| crystal | space group | system | experimental value | theory | remark | result |
|---|---|---|---|---|---|---|
| SrCu2F6 | C2/m | - | - | r²SCAN | - | D_calc 4.175 g/cm³; mean nearest-neighbour (NN) spacing 1.950 Å; length of lattice vector a 10.63 Å; b 3.875 Å; c 7.515 Å; β angle of the conventional unit cell 122.3 ° |
| Ir4Rh4Zn4MgAl3 | P-42m | - | - | r²SCAN | - | D_calc 11.90 g/cm³; mean nearest-neighbour (NN) spacing 2.580 Å; length of lattice vector a 5.985 Å; c 6.026 Å; average of the 14 shortest interatomic distances from the Mg site 2.788 Å |
| Pd2AuCuSn4 | P-31m, trigonal | - | - | r²SCAN | - | D_calc 9.654 g/cm³; mean nearest-neighbour (NN) spacing 2.696 Å; length of lattice vector a 7.182 Å; c 10.95 Å |
| La2Fe3ZnSb4 | P-4m2 | - | - | GGA-PBEsol | - | D_calc 8.116 g/cm³; mean nearest-neighbour (NN) spacing 2.690 Å; length of lattice vector a 4.443 Å; c 10.34 Å; average distance from the Fe site to the atoms in its nearest-neighbour shell 2.560 Å |
| Rb3NbSe3Te | Cc, monoclinic | - | - | HSE | - | D_calc 3.804 g/cm³; mean nearest-neighbour (NN) spacing 2.826 Å; length of lattice vector a 11.87 Å; b 12.26 Å; c 8.631 Å; β angle of the conventional unit cell 97.17 ° |
| Nb4Mo2Si3Ge | Immm, orthorhombic | - | - | r²SCAN | - | D_calc 7.695 g/cm³; mean nearest-neighbour (NN) spacing 2.523 Å; length of lattice vector a 7.099 Å; b 9.355 Å; c 9.364 Å |
| Cd7PbS7Se | R3m, rhombohedral | - | - | r²SCAN | - | D_calc 5.015 g/cm³; mean nearest-neighbour (NN) spacing 2.576 Å; length of lattice vector a 4.185 Å; c 84.96 Å; average of the 4 shortest interatomic distances from the Pb site 2.906 Å |
| CaScAg2Ge2 | P-3m1 | - | - | r²SCAN | - | D_calc 6.003 g/cm³; mean nearest-neighbour (NN) spacing 2.757 Å; length of lattice vector a 4.456 Å; c 7.176 Å; average of the 3 shortest interatomic distances from the Ag site 2.574 Å |
| In3AlAs2Sb2 | Amm2 | - | - | r²SCAN | - | D_calc 5.260 g/cm³; mean nearest-neighbour (NN) spacing 2.612 Å; length of lattice vector a 8.820 Å; b 8.815 Å; c 12.42 Å; average of the 4 shortest interatomic distances from the As site 2.639 Å |
| Al6BAs7 | R3m | - | - | r²SCAN | - | D_calc 3.820 g/cm³; mean nearest-neighbour (NN) spacing 2.374 Å; length of lattice vector a 3.936 Å; c 67.78 Å; average distance from the As site to the atoms in its nearest-neighbour shell 2.413 Å |
| Sc3As2Te | P-3m1, trigonal | - | - | r²SCAN | - | D_calc 5.144 g/cm³; mean nearest-neighbour (NN) spacing 2.749 Å; length of lattice vector a 3.957 Å; c 9.815 Å; average of the 6 shortest interatomic distances from the Te site 2.998 Å |
| Ti5Co | P4/mmm, tetragonal | - | - | GGA-PBEsol | - | D_calc 5.416 g/cm³; mean nearest-neighbour (NN) spacing 2.679 Å; length of lattice vector a 2.932 Å; c 10.64 Å; average of the 8 shortest interatomic distances from the Co site 2.544 Å |
| Sn3GeSi2 | C222_1, orthorhombic | - | - | HSE | - | D_calc 4.865 g/cm³; mean nearest-neighbour (NN) spacing 2.609 Å; length of lattice vector a 6.044 Å; b 18.13 Å; c 6.043 Å |
| MgZnPI | Pmm2, orthorhombic | - | - | r²SCAN | - | D_calc 3.683 g/cm³; mean nearest-neighbour (NN) spacing 2.477 Å; length of lattice vector a 4.129 Å; b 4.319 Å; c 6.258 Å; average of the 2 shortest interatomic distances from the Zn site 2.280 Å |
| Rb2NaNiF6 | Fm-3m, cubic | - | a = 8.37 Å (powder) | r²SCAN | - | D_calc 4.240 g/cm³; mean nearest-neighbour (NN) spacing 2.136 Å; length of lattice vector a 8.312 Å; average of the 6 shortest interatomic distances from the Na site 2.271 Å |
| La2CrAlO6 | P4/mmm, tetragonal | - | - | HSE | not the ground state | D_calc 6.737 g/cm³; mean nearest-neighbour (NN) spacing 2.050 Å; length of lattice vector a 5.394 Å; c 3.835 Å; average of the 12 shortest interatomic distances from the La site 2.702 Å |
| Zr4GaB | P4/mcc | - | - | r²SCAN | - | D_calc 6.682 g/cm³; mean nearest-neighbour (NN) spacing 2.646 Å; length of lattice vector a 6.404 Å; c 5.398 Å; average of the 2 shortest interatomic distances from the Zr site 2.636 Å |
| Ti4Mo3 | R-3m, rhombohedral | - | - | r²SCAN | - | D_calc 7.078 g/cm³; mean nearest-neighbour (NN) spacing 2.712 Å; length of lattice vector a 4.445 Å; c 19.72 Å; average of the 8 shortest interatomic distances from the Ti site 2.758 Å |
| La6HfNbBi10 | P-31m, trigonal | - | - | r²SCAN | - | D_calc 9.721 g/cm³; mean nearest-neighbour (NN) spacing 3.155 Å; length of lattice vector a 9.875 Å; c 6.461 Å; average of the 8 shortest interatomic distances from the Hf site 3.070 Å |
| TiMoAlC | P-3m1, trigonal | - | - | r²SCAN | - | D_calc 5.622 g/cm³; mean nearest-neighbour (NN) spacing 2.274 Å; length of lattice vector a 3.036 Å; c 13.53 Å; average of the 3 shortest interatomic distances from the Mo site 2.118 Å |
| TiRh2Al5 | Cm, monoclinic | - | - | r²SCAN | - | D_calc 5.442 g/cm³; mean nearest-neighbour (NN) spacing 2.551 Å; length of lattice vector a 18.35 Å; b 2.949 Å; c 4.388 Å; β angle of the conventional unit cell 92.67 ° |
| Zn6S3SeTe2 | Cm, monoclinic | - | - | GGA-PBEsol | - | D_calc 5.069 g/cm³; mean nearest-neighbour (NN) spacing 2.391 Å; length of lattice vector a 14.78 Å; b 3.990 Å; c 9.503 Å; β angle of the conventional unit cell 105.9 ° |
| In2MnZnF6 | Fm-3m, cubic | ε_[110] = -2%, uniaxial | - | GGA-PBEsol | - | D_calc 5.383 g/cm³; mean nearest-neighbour (NN) spacing 2.219 Å; shortest bond length from Zn to its first coordination sphere 2.041 Å; d_max from Zn to its first coordination shell 2.063 Å; average lateral strain 0.753 % |
| Ba2ZnSeO6 | Fm-3m, cubic | ε_[001] = +1.2%, uniaxial | - | r²SCAN | - | D_calc 6.718 g/cm³; mean nearest-neighbour (NN) spacing 2.063 Å; shortest bond length from O to its first coordination sphere 1.834 Å; d_max from O to its first coordination shell 1.843 Å; average lateral strain -0.471 % |